Relaxed structures from a DFT study of Se on O's site in PbZrO3 (Pbam)

They can include metastable forms and reference structures, such as a clean host or a free molecule. Learned potentials proposed many of the starting structures, and made any amorphous part.

A periodic cell (47 O, 16 Pb, 1 Se and 16 Zr atoms, charge -2), relaxed in DD-RSH-CAM with forces of up to 0.12 eV/Å left:
80
Lattice="-5.9157 0 8.2202 5.9157 0 8.2202 0 11.8259 0" pbc="T T T"
O 0.049 2.943 1.569
O 0.163 0.157 2.029
O -0.278 9.138 1.985
Zr -1.499 1.458 2.085
Se -0.001 5.884 2.132
Zr 1.494 10.39 2.084
Pb 1.839 7.359 3.993
O -1.157 1.661 4.098
O 1.553 3.969 4.114
O -1.812 7.823 4.125
O 1.267 10.221 4.144
Pb 1.26 1.58 4.304
Pb -1.478 4.439 4.42
Pb -1.103 10.316 4.382
O -2.951 5.895 5.738
O -0.075 5.861 5.861
O -2.843 3.023 6.03
O 2.847 6.015 6.039
O 2.98 0.017 6.105
Zr 1.56 4.468 6.136
Zr -4.378 10.42 6.106
O -2.887 11.746 6.065
O -0.074 11.772 6.062
Zr -1.556 1.482 6.18
Zr 4.408 1.531 6.179
Zr -4.422 4.398 6.233
Zr -1.439 7.363 6.182
O -3.205 8.682 6.247
O -0.236 8.994 6.224
Zr 1.58 10.455 6.188
O 0.124 2.839 6.28
O 2.962 2.936 6.296
O 2.804 8.851 6.392
Pb 4.771 10.386 7.902
Pb 1.825 7.574 8.027
O 4.516 1.345 8.229
O -1.348 1.412 8.247
Pb 1.299 1.889 8.177
O -3.92 4.406 8.24
O 1.499 4.367 8.22
O -1.758 7.224 8.215
O 4.083 7.365 8.223
Pb -4.272 7.701 8.207
O -4.568 10.265 8.227
Pb -1.147 10.425 8.213
O 1.151 10.506 8.229
Pb -4.778 1.459 8.378
Pb 4.568 4.209 8.434
Pb -1.438 4.415 8.495
O 2.57 8.856 9.973
O 0.289 2.718 10.19
O 3.152 3.125 10.198
O -0.344 9.095 10.199
Zr -1.572 1.471 10.283
O -3.483 2.15 10.336
Zr -4.035 4.089 10.283
Zr 1.603 4.556 10.287
O -0.171 5.764 10.277
Zr -1.469 7.41 10.271
Zr 4.201 7.782 10.28
O -3.253 8.617 10.252
Zr 1.509 10.528 10.286
O 2.913 0.105 10.403
O -2.714 11.476 10.39
O 2.765 6.112 10.511
O -0.064 11.82 10.508
O -2.912 5.889 10.703
Pb -1.361 4.471 11.954
Pb 1.181 1.755 12.11
Pb -1.229 10.325 12.058
O -1.216 1.703 12.349
O 1.313 4.173 12.316
O 1.309 10.145 12.318
O -1.588 7.631 12.365
Pb 1.77 7.41 12.566
Zr -1.377 7.314 14.402
O -0.054 11.739 14.44
O 0.12 5.978 14.531
O -0.143 8.924 14.601
O 0.071 2.952 14.698

A periodic cell (47 O, 16 Pb, 1 Se and 16 Zr atoms, charge -3, net moment 1 μB), relaxed in DD-RSH-CAM:
80
Lattice="-5.9157 0 8.2202 5.9157 0 8.2202 0 11.8259 0" pbc="T T T"
O -0.408 9.204 1.934
O 0.257 2.799 1.966
Se 0.054 6.102 1.976
Zr 1.436 10.385 2.087
O 0.103 0.106 2.196
Pb -1.84 4.504 3.869
Pb 1.776 7.394 3.937
Pb -1.58 10.107 4.012
Pb 1.077 1.351 4.053
O -1.225 1.667 4.109
O 1.737 4.07 4.119
O 1.5 10.175 4.132
O -1.392 7.677 4.158
O 2.999 5.858 5.865
O 0.202 0.189 6.035
O -3.075 8.797 6.035
Zr -1.53 1.406 6.122
O -2.839 5.827 6.078
O 0.051 5.908 6.128
Zr -1.403 7.347 6.126
Zr 1.514 10.351 6.122
O -2.928 11.784 6.074
Zr 4.354 1.455 6.163
O 3.124 3.045 6.208
Zr 1.418 4.383 6.162
Zr -4.412 10.432 6.207
O 0.083 2.911 6.343
O -2.78 2.988 6.318
O 3.006 11.784 6.255
O 2.817 8.771 6.359
O -0.05 8.936 6.52
Pb -1.734 4.287 7.885
Pb 1.669 7.436 7.897
Pb 1.19 1.307 8.029
Pb -4.83 1.572 8.022
Pb 4.607 10.319 8.132
O -1.164 1.248 8.21
O 4.666 1.467 8.239
O -4.058 4.411 8.203
O 1.751 4.577 8.213
Pb 4.229 4.691 8.191
O 3.985 7.045 8.158
O -1.76 7.38 8.247
Pb -4.163 7.688 8.222
O 1.103 10.757 8.244
O -4.452 10.224 8.25
Pb -1.111 10.165 8.259
O 2.734 9.011 9.273
O -2.598 2.973 10.101
Zr -1.459 1.325 10.25
Zr 1.408 4.471 10.227
O -0.245 9.031 10.201
O 2.956 0.069 10.328
Zr 4.391 1.515 10.25
O 0.276 2.755 10.295
O 3.201 3.156 10.332
Zr -4.186 4.134 10.265
O 0.016 5.911 10.299
Zr -1.43 7.257 10.273
Zr 3.94 7.757 10.325
O -3.3 8.591 10.253
Zr 1.616 10.357 10.335
O -2.865 11.694 10.37
O 0.042 11.77 10.54
O 2.897 5.922 10.561
O -2.825 5.807 10.68
Pb -1.243 10.242 12.069
Pb 1.129 1.719 12.183
O -1.567 7.682 12.337
O -1.247 1.576 12.363
O 1.61 4.194 12.359
Pb 1.633 7.757 12.385
O 1.065 10.146 12.419
Pb -1.827 4.412 12.53
Zr 1.431 4.506 14.382
Zr -1.403 7.4 14.375
O 0.075 0.07 14.548
O 0.201 2.85 14.518
O -0.115 5.791 14.546
O -0.202 8.978 14.738

A periodic cell (47 O, 16 Pb, 1 Se and 16 Zr atoms, charge -4), relaxed in DD-RSH-CAM with forces of up to 0.11 eV/Å left:
80
Lattice="-5.9157 0 8.2202 5.9157 0 8.2202 0 11.8259 0" pbc="T T T"
Se 0.041 6.124 2
O -0.378 9.215 1.993
O 0.155 0.141 2.145
O 0.227 2.833 2.06
Zr 1.425 10.379 2.083
Pb -1.808 4.508 3.799
Pb 1.799 7.438 3.949
Pb -1.565 10.155 3.915
Pb 1.083 1.442 3.982
O -1.221 1.625 4.105
O 1.691 4.144 4.131
O 1.651 10.201 4.123
O -1.478 7.657 4.162
O 2.986 5.866 5.898
O 0.259 0.24 6.071
Zr -1.513 1.405 6.116
O 3.083 2.997 6.149
Zr -1.424 7.406 6.119
O -3.073 8.777 6.12
Zr 1.5 10.363 6.101
O -2.933 11.799 6.111
Zr 4.362 1.455 6.167
Zr 1.411 4.401 6.16
O -2.826 5.793 6.186
O 0.002 5.896 6.177
Zr -4.384 10.412 6.207
O -2.786 2.977 6.277
O 0.024 2.969 6.339
O 3.051 11.745 6.314
O 2.832 8.786 6.359
O -0.022 8.919 6.513
Pb -1.681 4.39 7.717
Pb 1.677 7.452 7.873
Pb 1.213 1.26 8.047
Pb -4.812 1.565 7.978
Pb 4.559 10.328 8.078
O -1.173 1.24 8.22
O 4.68 1.526 8.237
O -4.097 4.297 8.204
O 1.728 4.552 8.215
Pb 4.227 4.748 8.214
O 3.991 7.063 8.153
Pb -4.164 7.719 8.183
O 1.106 10.751 8.247
O -1.739 7.406 8.256
O -4.399 10.182 8.261
Pb -1.1 10.177 8.29
O 2.761 9.042 9.216
Zr -1.449 1.323 10.241
Zr 4.384 1.51 10.238
Zr -4.19 4.153 10.225
Zr 1.389 4.473 10.223
O -0.253 9.025 10.227
O 2.958 0.096 10.291
O 0.257 2.751 10.309
O -2.664 2.904 10.349
O 0.026 5.941 10.325
Zr -1.451 7.267 10.266
Zr 3.893 7.79 10.339
O -3.3 8.564 10.263
O -2.811 11.651 10.341
O 3.171 3.124 10.369
Zr 1.649 10.304 10.37
O 2.92 5.866 10.505
O -2.824 5.781 10.645
O 0.077 11.771 10.561
Pb -1.26 10.304 12.071
Pb 1.148 1.68 12.153
O -1.64 7.655 12.337
Pb 1.542 7.718 12.276
O -1.207 1.481 12.383
O 1.581 4.239 12.353
O 1.07 10.132 12.445
Pb -1.875 4.378 12.482
Zr 1.412 4.493 14.354
Zr -1.375 7.389 14.36
O 0.209 2.82 14.482
O 0.091 0.043 14.594
O -0.142 5.747 14.603
O -0.201 8.973 14.776

A periodic cell (47 O, 16 Pb, 1 Se and 16 Zr atoms, charge +1, net moment 1 μB), relaxed in DD-RSH-CAM with forces of up to 0.11 eV/Å left:
80
Lattice="-5.9157 0 8.2202 5.9157 0 8.2202 0 11.8259 0" pbc="T T T"
O 0.431 2.637 1.904
O -0.245 9.028 1.861
O -0.057 11.783 2.388
Se -0.196 5.704 2.688
Pb 1.174 1.451 4.046
O -1.295 1.842 4.101
O 1.885 3.923 4.13
Pb 1.903 7.453 4.101
O -1.875 7.861 4.129
O 1.3 10.07 4.114
Pb -1.949 4.103 4.202
Pb -1.091 10.369 4.156
O 2.961 5.917 5.846
O -0.017 11.817 5.813
O -2.979 5.915 5.858
Zr 4.375 1.448 6.141
Zr 1.465 4.433 6.112
O -0.011 5.878 6.08
Zr -1.431 7.344 6.115
Zr -4.339 10.384 6.145
O -2.929 11.817 6.062
O 2.966 11.823 6.072
Zr -1.487 1.393 6.19
O -2.687 3.119 6.222
Zr 1.555 10.391 6.175
O 0.197 2.848 6.356
O 3.199 3.084 6.402
O -3.193 8.72 6.441
O 2.766 8.76 6.362
O -0.202 8.974 6.352
Pb -1.617 4.396 8.044
Pb -4.75 1.478 8.12
Pb 1.717 7.471 8.135
Pb 4.782 10.304 8.121
O -1.152 1.27 8.212
O 4.764 1.296 8.221
Pb 1.214 1.655 8.217
Pb 4.136 4.353 8.243
O -4.058 4.543 8.21
O 1.769 4.586 8.201
O -1.775 7.135 8.194
O 4.112 7.178 8.219
Pb -1.161 10.139 8.208
O -4.728 10.586 8.217
O 1.119 10.662 8.196
Pb -4.092 7.509 8.251
O 2.692 8.924 9.854
O -0.195 8.956 10.031
O 0.345 2.736 10.144
O -2.466 3.128 10.053
O -3.173 8.73 10.082
O 3.28 3.188 10.165
Zr -4.128 4.16 10.236
Zr 1.422 4.526 10.248
Zr -1.499 1.358 10.261
Zr 4.411 1.435 10.256
O -0.138 5.781 10.31
Zr -1.42 7.329 10.275
Zr 4.17 7.687 10.253
Zr -4.397 10.369 10.281
Zr 1.485 10.478 10.263
O -3.038 0.061 10.367
O 2.899 0.108 10.356
O 2.672 6.166 10.484
O -2.99 5.913 10.609
O -0.051 11.794 10.62
Pb 1.095 1.613 12.264
O -1.304 1.785 12.329
O 1.657 4.157 12.324
O -1.587 7.673 12.33
O 1.315 10.04 12.322
Pb -1.725 4.39 12.416
Pb -1.072 10.227 12.433
Pb 1.748 7.353 12.479
O -0.016 11.787 14.152
O 0.004 5.903 14.333
Zr 1.406 4.461 14.433
Zr -1.427 7.354 14.414
O 0.224 2.815 14.519
O -0.209 9.004 14.536

A periodic cell (48 O, 16 Pb and 16 Zr atoms), relaxed in DD-RSH-CAM with forces of up to 0.12 eV/Å left:
80
Lattice="-5.9157 0 8.2202 5.9157 0 8.2202 0 11.8259 0" pbc="T T T"
O 0.015 11.814 1.813
Zr 1.421 4.457 2.028
Zr -1.39 7.324 2.017
O 0.22 2.821 2.12
O 0.005 5.886 2.15
O -0.196 8.962 2.118
Pb -1.856 4.372 3.97
Pb 1.88 7.406 3.999
O -1.216 1.485 4.121
Pb 1.16 1.793 4.056
O 1.657 4.135 4.121
O -1.646 7.642 4.115
Pb -1.144 9.987 4.063
O 1.235 10.308 4.118
O -2.952 5.892 5.926
O 2.971 5.883 5.872
Zr -1.555 1.417 6.134
Zr 4.375 1.412 6.136
O 0.016 5.9 6.126
Zr -4.36 10.368 6.131
Zr 1.564 10.362 6.132
O 0.251 2.774 6.186
O 3.175 3.053 6.243
Zr 1.433 4.497 6.176
Zr -1.429 7.285 6.165
O 2.76 8.728 6.238
O -0.228 9.008 6.18
O -2.749 3.042 6.254
O -3.155 8.739 6.251
O -2.942 11.795 6.256
O 2.957 11.813 6.264
O 0.012 11.806 6.513
Pb 1.107 1.499 8.049
Pb -4.818 1.515 8.105
Pb -1.096 10.278 8.057
Pb 4.841 10.276 8.085
O -1.287 1.706 8.231
O 4.619 1.722 8.233
Pb -1.813 4.066 8.185
Pb 4.124 4.077 8.185
O -4.186 4.419 8.229
O 1.749 4.422 8.228
O -1.726 7.377 8.227
O 4.183 7.368 8.224
Pb -4.102 7.716 8.174
Pb 1.814 7.72 8.193
O -4.6 10.069 8.233
O 1.311 10.076 8.231
O 0.005 11.794 10.085
Zr 1.41 4.455 10.244
Zr -1.398 7.321 10.243
Zr -1.519 1.382 10.281
Zr 4.398 1.379 10.284
O -2.724 3.089 10.265
O 3.204 3.099 10.277
O -3.172 8.7 10.283
O 2.734 8.69 10.277
O -0.191 8.954 10.345
Zr -4.372 10.408 10.28
Zr 1.538 10.417 10.274
O -2.943 11.803 10.262
O 2.973 11.805 10.253
O 0.213 2.829 10.358
O 0.021 5.901 10.356
O -2.948 5.892 10.639
O 2.967 5.893 10.636
Pb 1.865 7.424 12.181
Pb -1.136 10 12.23
O -1.225 1.482 12.344
Pb 1.149 1.803 12.278
O 1.667 4.148 12.341
Pb -1.865 4.373 12.259
O -1.643 7.644 12.339
O 1.245 10.297 12.337
O -0.001 5.887 14.341
O 0.233 2.79 14.399
Zr 1.435 4.494 14.391
Zr -1.416 7.301 14.387
O -0.217 8.994 14.414
O 0.006 11.806 14.739

A periodic cell (47 O, 16 Pb, 1 Se and 16 Zr atoms, charge +6), relaxed in r2SCAN with forces of up to 0.12 eV/Å left:
80
Lattice="-5.9157 0 8.2202 5.9157 0 8.2202 0 11.8259 0" pbc="T T T"
O -0.013 8.886 1.892
Zr -1.461 1.321 2.113
O -0.054 3.127 2.091
Se -1.316 4.477 2.197
O -0.014 11.807 2.483
O 1.645 4.382 4.021
Pb 1.779 7.447 4.014
O -1.605 7.525 4.036
O -1.653 1.857 4.139
O 1.394 9.973 4.106
Pb -1.042 10.282 4.088
Pb 1.383 1.4 4.305
Pb -1.891 4.302 4.781
O -0.084 11.729 5.712
O 2.821 0.16 5.947
O -3.091 5.928 5.883
O -0.333 5.585 6
O 0.251 2.703 6.126
Zr 1.408 4.421 6.058
Zr -1.429 7.423 6.13
Zr -4.347 10.357 6.117
Zr -1.483 1.389 6.177
Zr 4.441 1.457 6.178
O 3.192 3.175 6.15
O 2.797 6.023 6.224
O -3.039 8.757 6.217
Zr 1.559 10.371 6.182
O -3.145 0.197 6.264
O 0.026 8.805 6.397
O -2.677 3.206 6.467
O 2.925 8.865 6.489
Pb 4.208 4.702 7.643
Pb 1.665 7.478 8.01
Pb 4.77 10.408 8.04
Pb -4.551 1.339 8.063
O -1.05 1.224 8.214
O 4.759 1.187 8.247
Pb 1.316 1.603 8.21
O 1.407 4.484 8.196
Pb -1.25 4.582 8.23
O -1.662 7.043 8.18
O 4.439 7.081 8.213
O -4.727 10.708 8.212
O 1.178 10.748 8.191
O -4.644 4.772 8.268
Pb -4.145 7.408 8.314
Pb -1.18 10.313 8.306
O 2.798 8.829 9.952
O -2.992 8.867 9.982
O -0.09 8.927 10.004
O -2.573 3.182 10.055
O 3.356 3.288 10.103
O 0.396 2.699 10.226
Zr -4.132 4.329 10.195
Zr 4.325 7.658 10.174
O 2.833 0.171 10.342
Zr -1.436 1.418 10.267
Zr 1.382 4.498 10.292
O -3.279 6.16 10.306
Zr -1.409 7.431 10.256
Zr -4.315 10.376 10.259
Zr 1.512 10.437 10.255
O -2.988 0.1 10.35
O -0.164 5.766 10.395
O 3.081 5.807 10.384
O -0.119 11.682 10.588
Pb 1.329 1.62 12.307
O -1.326 1.805 12.323
Pb -1.628 4.26 12.348
O -1.773 7.604 12.303
O 1.388 10.04 12.306
Pb -1.172 10.412 12.317
O 1.721 4.087 12.357
Pb 1.799 7.511 12.485
O -0.273 5.697 14.173
O -0.166 11.647 14.156
Zr -1.42 7.488 14.343
O 0.269 2.708 14.493
Zr 1.329 4.456 14.497
O -0.006 8.885 14.512

A periodic cell (47 O, 16 Pb, 1 Se and 16 Zr atoms, charge +5, atomic moments summing to 0.8 μB), relaxed in r2SCAN with forces of up to 0.36 eV/Å left:
80
Lattice="-5.9157 0 8.2202 5.9157 0 8.2202 0 11.8259 0" pbc="T T T"
O -0.034 3.098 1.943
O -0.011 8.872 1.859
Zr -1.491 1.299 2.106
Se -1.291 4.444 2.075
O 0.008 0 2.411
O 1.267 4.564 4.005
O -1.418 1.748 4.122
Pb 1.797 7.306 4.113
O -1.594 7.579 4.077
O 1.35 10.029 4.121
Pb 1.234 1.339 4.229
Pb -1.058 10.286 4.23
Pb -1.46 4.291 4.847
O 0.036 0.029 5.768
O 2.936 0.043 5.901
O -3.016 5.928 5.926
Zr 4.397 1.447 6.132
Zr 1.517 4.412 6.063
O 2.835 6.036 6.115
Zr -4.348 10.339 6.131
Zr -1.536 1.4 6.2
O 0.044 2.937 6.19
O 3.066 3.076 6.183
O -0.138 5.822 6.164
Zr -1.412 7.442 6.18
Zr 1.582 10.356 6.202
O -2.943 11.8 6.207
O -2.874 3.031 6.347
Zr -4.401 4.422 6.267
O -3.127 8.688 6.263
O -0.141 9.021 6.343
O 2.865 8.807 6.468
Pb 4.473 4.571 7.535
Pb -4.699 1.325 8.031
Pb 1.799 7.288 8.013
Pb 4.763 10.349 8.136
O -1.074 1.177 8.235
O 4.722 1.158 8.23
Pb 1.31 1.502 8.232
Pb -1.125 4.646 8.244
O 1.37 4.62 8.202
O -1.675 7.083 8.222
O 4.328 7.085 8.235
O -4.722 10.702 8.228
O 1.172 10.778 8.214
O -4.593 4.796 8.308
Pb -4.135 7.376 8.326
Pb -1.215 10.326 8.263
O -2.967 8.887 9.982
O 2.864 8.89 9.992
O -0.1 8.972 10.049
O 0.423 2.694 10.142
O -2.555 3.19 10.157
O 3.324 3.268 10.157
Zr 4.318 7.659 10.217
O 2.765 0.217 10.329
Zr -1.466 1.424 10.274
Zr -4.091 4.349 10.251
Zr 1.441 4.498 10.284
O -0.211 5.727 10.344
Zr -1.42 7.474 10.278
Zr -4.317 10.352 10.287
Zr 1.494 10.397 10.277
O -2.971 0.084 10.447
O 3.044 5.851 10.447
O -3.247 6.174 10.379
O -0.062 11.759 10.678
Pb 1.27 1.543 12.239
O -1.185 1.87 12.327
Pb -1.178 4.367 12.303
O -1.716 7.622 12.325
O 1.367 10.028 12.324
Pb -1.162 10.403 12.341
O 1.25 4.205 12.356
Pb 1.846 7.401 12.545
O 0.033 0.035 14.148
O -0.141 5.831 14.237
Zr -1.403 7.488 14.37
O -0.129 9.022 14.562
O 0.03 2.949 14.655

A periodic cell (47 O, 16 Pb, 1 Se and 16 Zr atoms, charge +6), relaxed in r2SCAN:
80
Lattice="-5.9157 0 8.2202 5.9157 0 8.2202 0 11.8259 0" pbc="T T T"
O -0.03 8.897 1.896
Zr -1.461 1.312 2.115
O -0.054 3.119 2.059
Se -1.318 4.465 2.166
O -0.002 11.809 2.479
O 1.642 4.333 4.028
O -1.618 7.516 4.04
Pb 1.783 7.502 3.973
O -1.587 1.839 4.14
O 1.387 9.983 4.107
Pb -1.051 10.298 4.099
Pb 1.343 1.407 4.308
Pb -1.885 4.33 4.765
O -0.083 11.733 5.722
O -3.088 5.935 5.893
O 2.822 0.162 5.955
O -0.318 5.607 6.018
Zr 1.399 4.428 6.059
Zr -1.426 7.434 6.132
Zr -4.35 10.358 6.115
Zr -1.492 1.396 6.179
Zr 4.437 1.452 6.17
O 0.266 2.697 6.161
O 3.203 3.18 6.157
O 2.807 6.014 6.209
O -3.049 8.75 6.22
Zr 1.56 10.378 6.181
O -3.133 0.184 6.252
O 0.001 8.841 6.382
O -2.669 3.208 6.455
O 2.912 8.856 6.472
Pb 4.196 4.706 7.621
Pb 1.695 7.469 8.007
Pb 4.77 10.4 8.044
Pb -4.57 1.335 8.055
O -1.046 1.2 8.219
O 4.768 1.177 8.244
Pb 1.318 1.605 8.203
O 1.441 4.49 8.2
Pb -1.267 4.595 8.224
O -1.677 7.059 8.183
O 4.389 7.093 8.215
O -4.726 10.702 8.213
O 1.171 10.743 8.194
O -4.612 4.778 8.268
Pb -4.14 7.398 8.303
Pb -1.177 10.317 8.275
O -2.573 3.165 10.045
O -3.036 8.826 10.034
O 2.768 8.806 9.97
O -0.121 8.959 10.019
O 3.352 3.273 10.12
O 0.395 2.705 10.213
Zr -4.128 4.317 10.201
Zr 4.319 7.665 10.182
Zr -1.432 1.413 10.266
Zr 1.383 4.5 10.293
O -3.254 6.133 10.321
Zr -1.407 7.435 10.253
Zr -4.321 10.383 10.254
Zr 1.505 10.434 10.255
O -2.955 0.068 10.357
O 2.851 0.144 10.355
O -0.155 5.779 10.383
O 3.094 5.794 10.378
O -0.085 11.714 10.627
Pb 1.298 1.617 12.293
O -1.311 1.823 12.325
Pb -1.631 4.272 12.339
O -1.761 7.604 12.306
O 1.384 10.025 12.308
Pb -1.173 10.411 12.299
O 1.707 4.101 12.361
Pb 1.793 7.522 12.482
O -0.157 11.653 14.149
O -0.27 5.698 14.184
Zr -1.421 7.489 14.341
O 0.273 2.706 14.51
Zr 1.335 4.451 14.493
O -0.013 8.887 14.53

A periodic cell (47 O, 16 Pb, 1 Se and 16 Zr atoms, charge +5, atomic moments summing to 0.8 μB), relaxed in r2SCAN:
80
Lattice="-5.9157 0 8.2202 5.9157 0 8.2202 0 11.8259 0" pbc="T T T"
O 0.001 2.961 1.85
O 0.038 8.733 1.947
Se 1.294 7.368 2.085
Zr 1.485 10.525 2.107
O 0 0.012 2.421
O -1.275 7.268 4.012
O -1.352 1.808 4.12
O 1.598 4.243 4.078
Pb -1.787 4.523 4.116
O 1.427 10.075 4.126
Pb 1.051 1.541 4.222
Pb -1.236 10.486 4.226
Pb 1.441 7.543 4.843
O -0.031 11.805 5.767
O 3.012 5.894 5.921
O -2.935 11.786 5.89
Zr 4.348 1.489 6.133
O -2.836 5.783 6.114
Zr -1.529 7.418 6.068
Zr -4.401 10.38 6.13
O 2.964 0.008 6.211
Zr -1.582 1.474 6.201
Zr 1.407 4.387 6.183
O 0.124 6.003 6.169
O -3.071 8.76 6.182
O -0.048 8.891 6.201
Zr 1.531 10.431 6.202
O 3.12 3.133 6.268
Zr 4.397 7.404 6.263
O 0.134 2.81 6.354
O 2.861 8.791 6.355
O -2.869 3.018 6.471
Pb -4.481 7.263 7.534
Pb -1.784 4.534 8.017
Pb 4.7 10.486 8.03
Pb -4.768 1.472 8.129
O -1.178 1.042 8.212
O 4.721 1.12 8.23
O -4.327 4.744 8.229
O 1.679 4.747 8.221
O -1.378 7.204 8.204
Pb 1.131 7.189 8.246
Pb -1.303 10.324 8.234
O -4.716 10.671 8.228
O 1.081 10.652 8.238
Pb 1.208 1.514 8.261
Pb 4.142 4.435 8.329
O 4.595 7.028 8.303
O -2.874 2.921 9.984
O 0.087 2.859 10.037
O 2.953 2.924 9.967
O 2.558 8.634 10.15
O -0.417 9.132 10.14
Zr -4.326 4.168 10.215
O -3.324 8.554 10.16
Zr -1.49 1.423 10.277
Zr 4.317 1.472 10.287
Zr 1.415 4.349 10.274
O 0.217 6.1 10.35
Zr -1.431 7.33 10.286
Zr 4.107 7.473 10.252
Zr 1.468 10.403 10.276
O -2.756 11.596 10.334
O 3.253 5.642 10.377
O -3.048 5.982 10.442
O 2.989 11.727 10.461
O 0.074 0.073 10.677
Pb -1.259 10.287 12.247
O -1.376 1.794 12.323
O 1.719 4.2 12.321
Pb 1.188 7.461 12.304
O 1.191 9.955 12.325
Pb 1.164 1.421 12.352
O -1.25 7.623 12.358
Pb -1.844 4.424 12.543
O -0.022 11.807 14.134
O 0.14 6 14.234
Zr 1.4 4.339 14.365
O 0.126 2.804 14.558
O -0.047 8.893 14.654

A periodic cell (47 O, 16 Pb, 1 Se and 16 Zr atoms, charge +1, atomic moments summing to 0.8 μB), relaxed in r2SCAN with forces of up to 0.16 eV/Å left:
80
Lattice="-5.9157 0 8.2202 5.9157 0 8.2202 0 11.8259 0" pbc="T T T"
O -0.199 8.993 1.805
O 0.414 2.634 1.881
O -0.099 11.772 2.426
Se -0.207 5.707 2.659
Pb 1.233 1.375 4.06
O -1.331 1.86 4.115
O 1.884 3.9 4.125
Pb 1.839 7.394 4.145
O -1.883 7.913 4.126
O 1.324 10.057 4.126
Pb -1.196 10.44 4.182
Pb -1.943 4.17 4.252
O -0.01 0.011 5.783
O -2.955 5.889 5.796
O 2.946 5.939 5.808
O -2.913 11.781 6.043
Zr 1.477 4.41 6.115
O 0.005 5.912 6.052
Zr -1.46 7.376 6.118
O 2.977 11.809 6.056
Zr -1.489 1.433 6.212
Zr 4.39 1.477 6.157
Zr 4.467 7.377 6.216
Zr -4.369 10.345 6.162
Zr 1.523 10.364 6.193
O -2.751 3.09 6.29
O 0.163 2.861 6.388
O 3.179 3.095 6.428
O 2.777 8.763 6.425
O -0.213 9.004 6.393
O -3.201 8.691 6.492
Pb -1.52 4.511 8.104
O -1.14 1.133 8.233
O 4.766 1.195 8.227
Pb -4.674 1.399 8.151
Pb 1.293 1.541 8.205
Pb 4.221 4.454 8.238
O -4.061 4.694 8.239
O 1.78 4.711 8.199
O -1.783 7.036 8.196
O 4.098 7.039 8.24
Pb 1.637 7.363 8.161
Pb -1.253 10.222 8.22
Pb 4.676 10.364 8.179
O -4.736 10.71 8.222
O 1.081 10.809 8.21
Pb -4.167 7.406 8.311
O 2.77 9.024 9.717
O -2.42 3.181 10.009
O -3.115 8.774 10.042
O -0.128 8.926 9.981
O 0.359 2.688 10.112
O 3.283 3.246 10.152
Zr -1.481 1.387 10.275
Zr 4.408 1.478 10.265
Zr -4.133 4.159 10.251
Zr 1.433 4.477 10.251
O -0.199 5.718 10.28
Zr -1.435 7.357 10.29
Zr 4.143 7.697 10.271
Zr -4.421 10.346 10.293
Zr 1.446 10.444 10.281
O -3.081 0.115 10.392
O 2.834 0.166 10.385
O 2.605 6.226 10.527
O -3.043 5.971 10.64
O -0.096 11.762 10.736
Pb 1.179 1.533 12.295
O -1.339 1.865 12.335
O 1.607 4.142 12.331
O -1.543 7.702 12.339
O 1.359 9.964 12.323
Pb -1.655 4.393 12.41
Pb 1.638 7.327 12.501
Pb -1.184 10.293 12.48
O 0.004 11.813 14.041
O 0.019 5.925 14.352
Zr 1.416 4.43 14.462
O 0.185 2.827 14.578
O -0.216 9.029 14.592
